Simulation summary

Formula & Symmetry & Functional & Result & measured \\
\hline
Ca2AlTaO6 & P21/c & r2SCANh & cell parameter a 5.352 Å; unit cell dimension b 5.411 Å; c-axis lattice parameter 9.281 Å; unit cell parameter beta 125.08 ° & - \\
Na$_{3}$Li(SO$_{4}$)$_{2}$·6H$_{2}$O & No. 161 & DFT (LDA) & B$_{0}$ 42 GPa & - \\
rhombohedral nickel(II) sulfide & - & r2SCAN+D4 & atomic volume 13 A^3/atom & volume 14.02 Å³/atom (diffraction) \\
spinel CdCr2S4 & Fd-3m & r2SCAN+D4 & atomic volume 19 A^3/atom & volume 19.05 Å³/atom (diffraction) \\